DFT results

formula & symmetry & system & method & calculated smallest direct gap [eV] & measured \\
\hline
GaAl2N3 & Imm2 & - & DSH & 5.176 & GaAl2N3 (alloy, P63mc): band gap 4.87 eV (film, optical transmittance and reflectance) \\
Cd3ZnSe4 & R3m, no. 160 & at p = 4 GPa & r2SCAN & 1.217 & - \\
PdSeO4 & C2/c, no. 15 & - & MGGAC & 2.169 & - \\
RuO4 & C2/c, no. 15 & at p = 1.5 GPa & r²SCAN+D3(BJ)-ATM+SOC & 2.665 & - \\